DFT results

GeSi8C (Imm2) / DFT (PBE) / average volume per atom: 18.4 Å3/atom
paraelectric hexagonal YGaO3 / DFT (PBEsol) / average volume per atom: 12.3 Å3/atom
Al2NP (P3m1), +1.2% biaxial strain in the (0001) plane / RPBE / average volume per atom: 15.9 Å3/atom
Zr5C2N3 (C2/m) / DFT (PBE) / average volume per atom: 12.5 Å3/atom
MoSi7C8 (R3m) / PET-OMAD-S (machine-learned potential) / average volume per atom: 10.6 Å3/atom
FeSi-type ruthenium monosilicide / DFT (PBE) / average volume per atom: 13.3 Å3/atom
PbTi2ZrO6 (P4/mmm) / DFT (PBE) / average volume per atom: 11.9 Å3/atom
Sr3HfTi2O9 (P4/mmm), at 5 GPa / DFT (PBEsol) / average volume per atom: 12.2 Å3/atom
BaSrZr2O6 (Fm-3m) / DFT (PBEsol) / average volume per atom: 14.4 Å3/atom
CsNaTe (P4/nmm) / DFT (PBE) / average volume per atom: 41.4 Å3/atom
CuIn2Sn2 (C2/c), -1% biaxial strain in the (100) plane / DFT (PBEsol) / average volume per atom: 22.6 Å3/atom
t-tellurium, at 1.5 GPa / r2SCAN+rVV10 / average volume per atom: 32.5 Å3/atom; vs measured: Te (P3121) at ambient pressure: volume 33.94 Å³/atom (diffraction)
niobium monoarsenide (NbAs) (I41md), +1% biaxial strain in the (001) plane / DFT (PBEsol) / average volume per atom: 17.3 Å3/atom; vs measured: unstrained NbAs (I41md): volume 17.39 Å³/atom (diffraction)
CoPd2NiGe4 (Pm), +1% biaxial strain in the (001) plane / MACE-MPA-0 (machine-learned potential) / average volume per atom: 15.1 Å3/atom
InSc2N3 (P-3m1) / DFT (PBE) / average volume per atom: 12.1 Å3/atom
Au5CuSn6 (P-3m1), +0.8% biaxial strain in the (0001) plane / SevenNet-l3i5 (machine-learned potential) / average volume per atom: 23.2 Å3/atom
Ag3AsSe3 (R3c), -3% biaxial strain in the (0001) plane / PET-MAD-S 1.6 (machine-learned potential) / average volume per atom: 23.9 Å3/atom; vs measured: unstrained Ag3AsSe3 (R3c): volume 23.06 Å³/atom (diffraction)
SiO2 (Fddd), +3.6% uniaxial strain along [001] / Tersoff (force field) / average volume per atom: 15.0 Å3/atom; vs measured: unstrained SiO2 (P3221): volume 12.55 Å³/atom (diffraction)
TaWTi2Si4 (Pmm2), -2% biaxial strain in the (100) plane / DFT (PBEsol) / average volume per atom: 14.6 Å3/atom
niobium monophosphide (NbP) (P63/mmc), started as NiAs type / DFT-LDA / average volume per atom: 15.2 Å3/atom
ordered Si0.5Ge0.5 (R-3m), +1% biaxial strain in the (10-10) plane / GFN1-xTB (tight binding) / average volume per atom: 23.3 Å3/atom
BaCdAs2O7 (P-1), -1.5% biaxial strain in the (001) plane / DFT (PBEsol) / average volume per atom: 14.4 Å3/atom
NbW3S4Se4 (Pm), +0.75% uniaxial strain along [010] / GFN1-xTB (tight binding) / average volume per atom: 17.6 Å3/atom
Pt3NiSi4 (Pm), +2% biaxial strain in the (001) plane / DFT (PBEsol) / average volume per atom: 14.4 Å3/atom